Calculated properties

Formula; Symmetry; System; Method; Result; experiment
InGa3As3Sb; R3m; -; MACE-MPA-0 (machine-learned potential); average volume per atom 26.7 Å³ per atom; -
CuCr₅Se₈; F4̄3m; (001)-plane biaxial strain: -1.2%; PBEsol; "DOS within ~0.4 eV of EF 0.300 states/eV per atom; spin polarisation near the Fermi level 90.25 %; highest spin moment of any atom 3.287 μB; strain energy per atom 1.630 meV atom⁻¹; half-trace of the in-plane stress tensor (compression negative) -1.081 GPa"; -
InGa2TeSe2; P3m1; at 2 GPa; MACE-MPA-0+D3(BJ) (machine-learned potential); average volume per atom 26.3 Å³ per atom; -
Ba₂CuPd₃Zn₄; C222; uniaxial strain ∥ [100]: +1%; HSE06; calculated electronic band gap 0.00 eV; -
AgHS; Pmc2₁; -; GLLB-SC; electron band mass 0.31 m₀; -
MoCo₃; I4/mmm; -; PBEsol; average volume per atom 11.3 Å³ per atom; MoCo3 (P63/mmc): volume 11.69 Å³/atom (diffraction)
NaBa₂O₆At; Fm3̄m; uniaxial strain ∥ [001]: -1.2%; r²SCAN; calculated minimum direct energy gap 1.605 eV; -
Ti₂CoAg; I4/mmm; -; LDA; net magnetic moment μ 0.00 μB/atom; -
InGaSb₂; P4/mmm; uniaxial strain ∥ [110]: +1%; PBEsol; "DOS within ~0.2 eV of EF 0.567 states/eV per atom; avg. Fermi velocity vF 8.840 10⁵ m/s"; -
SnZn₆S₇; R3m; -; PBEsol; "strong-absorption onset (α = 10 μm⁻¹) 2.778 eV; optical reflectivity at a wavelength of 589 nm 25.45 %; index of refraction at 589 nm 3.009; extinction coefficient κ (λ = 589 nm) 0.272; index of refraction at 193 nm 2.176; extinction coefficient κ (λ = 193 nm) 2.199"; -
B19 WIr; -; uniaxial strain ∥ [001]: +2.4%; r2SCAN+D3(BJ); average volume per atom 14.9 Å³ per atom; unstrained WIr (Pmma): volume 14.78 Å³/atom (diffraction)
BaRu₂Ge₂; Fddd; (010)-plane biaxial strain: +3%; PBEsol+DMFT; "largest long-lived d-shell local moment in the paramagnetic state 0.077 μB; max. instantaneous d moment 1.438 μB; m*/m_band 1.140"; -
RbK₄AuAs₂; R3̄m; -; MACE-MPA-0 (machine-learned potential); ΔEf -0.42 eV/atom; -
Ti4Ir2Co4NiPtAl4; I-42m; +2% uniaxial strain along [001]; PBEsol+DMFT; "largest long-lived d-shell local moment in the paramagnetic state 0.698 μB; max. instantaneous d moment 1.562 μB; m*/m_band 2.101"; -
Ga₂AlB₂N₅; Imm2; shear strain of +5.4% between the [010] and [001] directions; HSE06; "calculated minimum direct energy gap 4.190 eV; median photon energy hν for optical transitions 10.59 eV"; -
PbMnZnF₆; P312; -; PBEsol+U; highest spin moment of any atom 4.664 μB; -
huanzalaite (MgWO₄); -; uniaxial strain ∥ [010]: -1.5%; SCAN; electron band mass 2.55 m₀; -
Y2Mo2O7; Fd-3m; at 10 GPa; PET-OMat-S (machine-learned potential); average volume per atom 12.1 Å³ per atom; Y2Mo2O7 (Fd-3m) at ambient pressure: volume 12.17 Å³/atom (diffraction)
K2MgCoH6; P-3m1; at 5 GPa; r²SCAN; average volume per atom 11.8 Å³ per atom; -
C10H6N4O4; Fmmm; at 1 GPa; vdW-DF3-opt1; average volume per atom 8.8 Å³ per atom; C10H6N4O4 (Fmmm) at ambient pressure: volume 9.86 Å³/atom (293 K, diffraction)
CdSiP2; I-42d; -2.4% uniaxial strain along [110]; GLLB-SC; hole effective mass (harmonic mean over directions) 0.366 m₀; unstrained CdSiP2 (chalcopyrite, I-42d): hole mass 0.7 m_e
TiZn7; Fm-3m; -; PET-OMAD-S (machine-learned potential); "aggregate compressional wave velocity VP 4.265 km/s; vt (polycrystal) 2.128 km/s; ΘD (elastic) 292.7 K"; -
Na₂TlPSe₄; I4̄2m; -; PBEsol; average volume per atom 27.4 Å³ per atom; -
La2NiGaO6; C2/m; no spin; vdW-DF2; calculated electronic band gap 0.00 eV; -